rVV10 gives Se substituting for S (site 1 of 4) in WMo2SnS8 (space group P-6m2) (1 in 24) an energy of substitution of 0.55 eV.
DFT-HSE06 predicts that a neutral Ag vacancy in PtPd9Ag2 (space group P4/mmm) (24-atom cell) has an average DOS within approximately ±0.4 eV of the Fermi level of 0.977 states/eV per atom.
DFT-PBEsol gives a (010)-oriented Cs2F4H2Si surface (space group C2/m) (d_slab = 5.9 Å) an electron affinity of 1.30 eV.
DFT (LDA) gives a (100)-oriented AsAuTe surface (space group C2/m) (d_slab = 5.9 Å) a work function of 4.49 eV.
HSEsol gives a neutral Au vacancy in Ag3Au2 (space group C2/m) (periodic cell with 30 atoms) an average DOS within approximately ±0.4 eV of the Fermi level of 0.217 states/eV per atom.
DFT-r2SCAN predicts that a (100)-oriented Ag2S3 surface (space group Fdd2) (d_slab = 15.0 Å) has a mean nearest-neighbour distance of 2.228 Å, a film thickness (nucleus to nucleus) of 14.49 Å and a minimum atomic pair distance r_min of 2.039 Å.
BEEF-vdW predicts that a (10-10)-oriented Cu2LiP2Y surface (space group P-3m1) (d_slab = 13.6 Å) has a work function of 4.73 eV.
HSEsol+SOC gives CGa2LaOs2 (space group P4/mmm) an average DOS within approximately ±0.4 eV of the Fermi level of 0.397 states/eV per atom.
DFT-r2SCAN predicts that a neutral Mg-on-In antisite in Mg4Pd3In (space group P4/mmm) (32-atom cell, from the pure elements) has a formation enthalpy of 0.25 eV.
optB88-vdW gives Ba2LaO6Ru (space group R-3) (remark: not the ground state) a highest spin magnetic moment among all atomic sites of 1.967 μ_B. In the lab, Ba2LaO6Ru (P-1) shows an ordered moment of 1.96 μB (powder, for Ru, neutron diffraction).
DFT-HSE06 gives ordered In0.8Ga0.2P0.2As0.8 (space group Cm) a minimum atomic pair distance r_min of 2.388 Å.
optB86b-vdW gives AgCo3Pd2Sb6 (space group R-3) an average DOS within approximately ±0.4 eV of the Fermi level of 0.643 states/eV per atom.
r²SCAN+SOC predicts that a (11-20)-oriented CHfNbSn surface (space group P63mc) (d_slab = 8.1 Å) has an average DOS within approximately ±0.2 eV of the Fermi level of 0.471 states/eV per atom.
rVV10 predicts that Sn2Pt2SSe7 (space group Cm) has a volume of 24.0 A^3/atom.
r²SCAN+rVV10 predicts that an As-for-P substitution in a sheet of AlNaP2Se6 (doped with 7.14% arsenic) has an electron affinity of 4.06 eV.
MACE-MPA-0 (machine-learned potential) gives MnTa2W (space group Pmma) (remark: without LO-TO splitting) a highest phonon wavenumber at q = 0 (without LO–TO splitting) of 263 cm^-1.